First-principles data

When SnPtO4 (space group P2/m) is calculated with SevenNet-l3i5 (machine-learned potential) (remark: doubtful), the atomic volume is 12.0 Å3/atom. We ran PET-OMAD-S+D3(BJ) (machine-learned potential) on C2H4N2Se2 (space group P2_1/c) (external pressure of 2 GPa) and found that its atomic volume is 10.9 Å3/atom. We ran PET-OMat-S (machine-learned potential) on ZnGaNO (space group Pca2_1) (uniaxially strained by +3% along [100]) and found that its atomic volume is 12.3 Å3/atom. We ran SevenNet-l3i5 (machine-learned potential) on Ir5Ni (space group Cmmm) and found that its atomic volume is 14.0 Å3/atom. When CBr4 phase II is calculated with PET-OMAD-S+D3(BJ) (machine-learned potential), the atomic volume is 27.2 Å3/atom. As measured, it has a volume of 31.88 Å³/atom (diffraction). We ran r2SCAN+rVV10 on ordered SnS0.5Se0.5Te (space group P3m1) and found that its atomic volume is 27.6 Å3/atom. When La2BiTe (space group Cmme) (+1.5% (001) biaxial strain) is calculated with r2SCAN, the atomic volume is 36.3 Å3/atom. We ran HSE06 on A15 Nb3Pt (space group Pm-3n) and found that its atomic volume is 17.1 Å3/atom. As measured, Nb3Pt (Pm-3n) has a volume of 17.16 Å³/atom (diffraction). When Mn5CuGa4 (space group P4/mmm) is calculated with PBEsol, the atomic volume is 12.5 Å3/atom. When Fe4Pd3Ni (space group I4/mmm) is calculated with SevenNet-l3i5 (machine-learned potential), the atomic volume is 13.4 Å3/atom. We ran PET-MAD-S 1.6 (machine-learned potential) on Pb3SSe2 (space group P-3m1) (-1.5% biaxial strain in the (0001) plane) and found that its atomic volume is 28.3 Å3/atom. When Sc4PdNi3 (space group R-3m) (-1% (0001) biaxial strain) is calculated with MACE-MPA-0 (machine-learned potential), the atomic volume is 16.4 Å3/atom. When BAlN2 (space group Pca2_1) is calculated with PET-MAD-S 1.6 (machine-learned potential), the atomic volume is 7.8 Å3/atom. When GePb11 (space group P31m) is calculated with PET-OMAD-S (machine-learned potential), the atomic volume is 39.6 Å3/atom. When V2PdAg (space group P4/mmm) is calculated with PBEsol, the atomic volume is 14.1 Å3/atom. When TiRu2MoN4 (space group P-3m1) (at 12 GPa) is calculated with mBEEF, the atomic volume is 9.5 Å3/atom. We ran OFR2 on Cr2CN (space group Ama2) and found that its atomic volume is 8.1 Å3/atom. When CuCo5 (space group Cmmm) (+1.5% (100) biaxial strain) is calculated with MEAM (force field), the atomic volume is 11.4 Å3/atom. We ran SOGGA on Ti2Nb3Ru5 (space group P4/mmm) (external pressure of 2.5 GPa) and found that its atomic volume is 14.6 Å3/atom. When C3H5N9 (space group P-1) (external pressure of 3 GPa) is calculated with PET-MAD-S 1.6+D3(BJ) (machine-learned potential), the atomic volume is 8.4 Å3/atom. In the lab, C3H5N9 (P-1) at ambient pressure shows a volume of 9.92 Å³/atom (150 K, diffraction). When Nb4Co3Ni3Cu2 (space group Pm) is calculated with r2SCAN, the atomic volume is 12.8 Å3/atom. We ran PBEsol on PdInF6 (space group P-1) (uniaxially strained by +1.2% along [100]) and found that its atomic volume is 14.1 Å3/atom. We ran r2SCAN on Ba2ScAgO4 (space group P4/mmm) and found that its atomic volume is 17.9 Å3/atom. When TaCuSi (space group P6_3/mmc) is calculated with OFR2, the atomic volume is 14.0 Å3/atom.